Calculations on orthorhombic Ni2PdPt2Co3 (space group Pmmm) (under uniaxial strain of +2.4% in the [001] direction) with EAM (force field) yield a volume per atom of 12.3 A^3/atom.
Calculations on trigonal Sn3Ag2Ni (space group P3m1) with GGA-PBEsol yield a ΔHf of 0.12 eV per atom.
With GGA-PBEsol, we obtain for hexagonal SnPdGd (space group P-62m) a total magnetic moment per atom of 2.37 μB per atom.
Calculations on tetragonal Zn2CdMgSe4 (space group I-42m) with GGA-PBEsol yield a direction-averaged hole mass mh (harmonic mean) of 0.281 mₑ, a shear modulus (VRH average) of 20.35 GPa, a Young's modulus (Voigt–Reuss–Hill average) of 54.54 GPa, a C11 of 71.50 GPa and a C12 of 48.32 GPa.
With GGA-PBEsol, we obtain for IrSn4 (space group Ccce) (-1% uniaxial strain along [001]) an axial stress under uniaxial loading (tensile positive) of -1.360 GPa.
Calculations on rhombohedral NbBiSn2O6 (space group R3) (under uniaxial strain of +1.5% in the [11-20] direction) with LC-ωPBE yield a calculated E_gap of 7.21 eV.
With HSE12s, we obtain for rock-salt HgO (space group Fm-3m) (at 8 GPa) a calculated E_gap of 0.00 eV. When HgO (Pnma) at ambient pressure is measured, the band gap is 1.9 eV (powder).
Calculations on tetragonal Bi2SnMg (space group I-42d) (at 1.5 gigapascals) with r²SCAN yield a relative volume change of -3.918 %.